Simulation summary

## CsCaSb (P4/nmm)
r²SCAN results
formation enthalpy: -1.02 eV per atom

## Zn2Cd2SSe2Te (Cm)
GGA-PBEsol results
hole eff. mass (directional harmonic avg.): 0.188 m0
Hill-averaged shear modulus G<sub>H</sub>: 20.66 GPa
Young's modulus (Voigt–Reuss–Hill average): 55.20 GPa
highest Γ-point phonon frequency of the simulation cell: 289.2 cm-1
enthalpy of mixing ΔH<sub>mix</sub> from the Cm end members Zn<sub>4</sub>SSe<sub>2</sub>Te and Cd<sub>4</sub>SSe<sub>2</sub>Te: 14.23 meV/atom
ν<sub>H</sub>: 0.336

## Ag2ZnGeSe4 (I-4)
HISS+SOC results
calculated minimum direct band gap: 1.602 eV

## zinc-blende aluminum arsenide, +2% (111) biaxial strain, out-of-plane dimension fixed
GGA-PBEsol results
remark: without LO-TO splitting
maximum zone-center phonon frequency (no LO-TO splitting): 341 cm-1
measured: unstrained AlAs (zinc blende, F-43m): highest zone-centre phonon = 363 cm⁻¹ (Raman)

## CaYNi<sub>2</sub> (P4/mmm)
BLYP results
density of electronic states g(E) within roughly 0.2 eV on either side of the Fermi level: 0.568 states/eV per atom
Fermi velocity averaged over the Fermi surface: 4.740 10⁵ m/s

## Sc<sub>2</sub>NiGa<sub>3</sub> (P3m1)
GGA-PBEsol results
c<sub>33</sub>: 106.1 GPa
c<sub>44</sub>: 69.74 GPa
ν<sub>H</sub>: 0.269
longitudinal sound velocity v<sub>l</sub> (polycrystalline): 5.282 km s⁻¹
isotropic aggregate V<sub>S</sub>: 2.969 km s⁻¹
Debye temperature (elastic): 386.1 K

## Zn2SSe (I-42d)
LDA results
cell volume per atom: 20.5 Å³/atom

## Mg2SbAs3 (C2)
r²SCAN results
cell volume per atom: 25.8 Å³/atom

## HgHfN<sub>2</sub> (R-3m)
HSE results
calculated minimum direct band gap: 2.502 eV

## TaPt2 (Cmcm), +1.5% uniaxial strain along [100]
GGA-PBEsol results
lattice parameter a: 8.516 Å
lattice constant b: 4.775 Å
unit cell dimension c: 4.706 Å
theoretical density: 19.82 g/cm3
mean nearest-neighbour distance: 2.705 Å
d<sub>min</sub>(Pt–first shell): 2.705 Å
measured: TaPt2 (Cmcm): a = 8.403, b = 4.785, c = 4.744 Å (diffraction, on the paper's own axes)

## Ge5Si3 (R3m), +2.4% uniaxial strain along [11-20]
GFN1-xTB (tight binding) results
remark: without LO-TO splitting
maximum zone-center phonon frequency (no LO-TO splitting): 328 cm-1

## Rb<sub>3</sub>AuI<sub>2</sub> (I4/mmm)
LDA results
remark: without LO-TO splitting
maximum zone-center phonon frequency (no LO-TO splitting): 98 cm-1